| Compound | Space group | Case | Theory | Remark | Result | measured |
|---|---|---|---|---|---|---|
| GeBiTe3 | P-1 | neutral V_Te defect (3-fold site), 30-atom supercell, elemental reference states | SevenNet-0 (machine-learned potential) | doubtful: it includes the strain energy of another functional's geometry | ΔEf 0.62 eV | - |
| ordered In0.25Al0.75P0.5As0.5 | P-4m2 | Si_Al defect (next to 2 As and 2 P), site fraction 1/12 | mBEEF | doubtful | total spin magnetic moment of the cell 0.471 μ_B; maximum local spin moment 0.056 μ_B | - |
| (11-20)-oriented CsHgBiF6 surface | P312 | d_slab = 6.2 Å | r2SCAN meta-GGA | - | ionisation energy 7.49 eV | - |
| (11-20)-oriented AgCu2 surface | P3_112 | d_slab = 8.4 Å | AM05 | - | E_vac − EF 4.24 eV | - |
| L12 CrNi3 | - | - | DFT (PBEsol) | - | bulk modulus B 228 GPa | - |
| (100)-oriented Ca3Y surface | P4/nmm | d_slab = 9.4 Å | r2SCAN meta-GGA | - | electronic DOS in a window of about ±0.2 eV centered on the Fermi energy 1.406 states/eV per atom | - |
| GeSi8C | Imm2 | neutral Ge_i defect, periodic cell with 50 atoms | r2SCAN meta-GGA | - | electronic DOS in a window of about ±0.4 eV centered on the Fermi energy 0.026 states/eV per atom | - |
| WTi2C2Si | P6_3/mmc | - | BEEF-vdW | - | electronic DOS in a window of about ±0.4 eV centered on the Fermi energy 0.476 states/eV per atom | - |
| ordered SnS1.2Se0.8 | P-3m1 | - | RS-DDH | - | calculated width of the largest electronic gap close to EF 1.433 eV; calculated ε(lowest unoccupied) − ε(highest occupied) 1.433 eV | SnS1.2Se0.8 (alloy, P-3m1): band gap = 1.71 eV (300 K, piezoreflectance) |
| In5Sn2Bi4 | P2/m | neutral In vacancy (site 2 of 3), 33-atom cell | r2SCAN-L | doubtful | electronic DOS in a window of about ±0.4 eV centered on the Fermi energy 0.488 states/eV per atom | - |
| Fe5Si3 | P63/mcm | Sb substituting for Fe (15-fold site), 1 in 20 | r2SCAN meta-GGA | - | substitution energy 3.02 eV | - |
| SrCu3Si2 | P6_3/mmc | Ge_Si defect, site fraction 1/12 | HSE06 hybrid DFT | - | substitution energy -0.12 eV | - |
| Li2AgVS3Se | Cm | - | DFT (PBEsol) | - | conduction-band effective mass 2.51 m0 | - |
| Mo7Ag | P4/mmm | - | DFT (PBEsol) | - | electronic DOS in a window of about ±0.4 eV centered on the Fermi energy 0.827 states/eV per atom | - |
| (110)-oriented Heusler TaCo2Ga surface | - | d_slab = 8.3 Å | HSE06 hybrid DFT | doubtful: it includes the strain energy of another functional's geometry | surface energy per unit area 2.67 J m-2 | - |
| BiRhF6 | R-3 | Ru_Rh defect, site fraction 1/4 | DFT (PBEsol) | - | substitution energy 0.15 eV | - |
| Ti6N2O | P-31m | neutral V_N defect, periodic cell with 27 atoms | DFT-LDA | - | electronic DOS in a window of about ±0.4 eV centered on the Fermi energy 0.767 states/eV per atom | - |
| ordered In0.625Ga0.375Se0.5S0.5 | P1 | Sb_Se defect (site 2 of 4), site fraction 1/8 | HSE06+D3(BJ) | - | calculated width of the largest electronic gap close to EF 0.443 eV; calculated ε(lowest unoccupied) − ε(highest occupied) 0.000 eV; total spin magnetic moment of the cell 1 μ_B; maximum local spin moment 0.206 μ_B | - |
| Bi3O4Br | P4/mmm | Ge_Bi defect (8-fold site), site fraction 1/12 | r2SCAN meta-GGA | - | calculated width of the largest electronic gap close to EF 0.976 eV; calculated ε(lowest unoccupied) − ε(highest occupied) 0.625 eV | - |
| V2W | - | (10-10) film, ≈11-Å-thick layer, film plane {211} in the underlying cubic frame, outermost V exchanged for Cr | HSE06 hybrid DFT | - | calculated energy band gap 0.00 eV | - |
| (11-20)-oriented Li4BaBi2 surface | R-3m | d_slab = 12.1 Å | HSE06 hybrid DFT | - | ionisation energy 4.01 eV | - |
| MgPbSSe | P2/m | - | HLE17 | - | conduction-band effective mass 0.37 m0 | - |
| (110)-oriented Rb2HgO2 surface | I4/mmm | d_slab = 11.6 Å | r2SCAN+D4 | - | ionisation energy 3.94 eV | - |
| Hf3ZrGaSi | C2 | - | r2SCAN meta-GGA | - | transverse acoustic velocity vT in polycrystalline form 2.864 km s⁻¹; Debye temperature ΘD from the average sound velocity 352.4 K | - |